Simulation summary

Crystal & Space group & measured & Functional & Remark & Volume [Å³ per atom] \\
\hline
V2PdAuNi8 & P-4m2 & - & r2SCAN & - & 12 \\
tetragonal Cs2CaF4 & #139 & - & vdW-DF3-opt2 & - & 21 \\
MgCd3Cu6Ga2 & P3m1 & - & SevenNet-l3i5 (machine-learned potential) & - & 15 \\
monoclinic VWAs8 & #5 & - & r2SCAN & - & 20 \\
orthorhombic In6PSb5 & #25 & - & MACE-MPA-0+D3(BJ) (machine-learned potential) & - & 33 \\
tetragonal Zn2Cd2SSeTe2 & #81 & - & HSE06 & - & 28 \\
Pd5BiSe2 & I4/mmm & - & rVV10 & - & 20 \\
orthorhombic CsRbF4 & #65 & - & HSE06 & - & 21 \\
triclinic Al2Te5 & #2 & - & HSE06+D3 & - & 33 \\
triclinic AlGa4N3As2 & #1 & - & PET-OMat-S+D3(BJ) (machine-learned potential) & - & 15 \\
monoclinic CaOCl & #12 & - & rVV10 & - & 20 \\
monoclinic Li2CdSiTe3Se & #8 & - & PET-OMAD-S (machine-learned potential) & - & 28 \\
Ba2Bi & I4/mmm & - & r2SCAN & - & 45 \\
monoclinic MgZn3S2TeSe & #6 & - & r2SCAN & - & 23 \\
Mn8Ge & I4/mmm & - & SevenNet-l3i5 (machine-learned potential) & - & 11 \\
ZrAgAl & Cmcm & - & r2SCAN & - & 18 \\
monoclinic Mg2HgSe3 & #9 & - & HSE06 & - & 27 \\
tetragonal AlSb & #136 & AlSb (F-43m): volume 28.86 Å³/atom (diffraction) & PBEsol & - & 31 \\
TiRh & Cmcm & TiRh (P4/mmm): volume 14.60 Å³/atom (diffraction) & PBEsol & - & 15 \\
tetragonal Pd4CuAl3 & #123 & - & PBEsol & - & 14 \\
tetragonal YSc2GaC & #123 & - & r2SCAN & - & 20 \\
rock salt HfB & #225 & - & PBEsol & - & 14 \\
Ba4MgAgSn4 & Cm & - & r2SCAN & - & 35 \\
rhombohedral Pb2BiBr & #166 & - & PET-MAD-S 1.6 (machine-learned potential) & - & 36 \\
monoclinic CsVP2S7 & #5 & volume 24.78 Å³/atom (293 K, diffraction) & PBEsol & - & 25 \\
orthorhombic Mn4PdNi5 & #47 & - & r2SCAN & doubtful: it relaxed to a cell whose proportions differ from the given one's by over 8% & 12 \\
orthorhombic TlScO2 & #46 & - & HSE06 & - & 18 \\
monoclinic Ta2PtPd4 & #12 & - & PBEsol & - & 15 \\
orthorhombic Ta3NbNi12 & #71 & - & MACE-MPA-0 (machine-learned potential) & - & 12 \\
trigonal InMnVF6 & #149 & - & r2SCAN & - & 17 \\
monoclinic HfTi3Mo2C4N2 & #5 & - & HSE06 & - & 10 \\
monoclinic CaSn2Se3 & #12 & - & PBEsol & doubtful: it relaxed to a cell whose proportions differ from the given one's by over 8% & 26 \\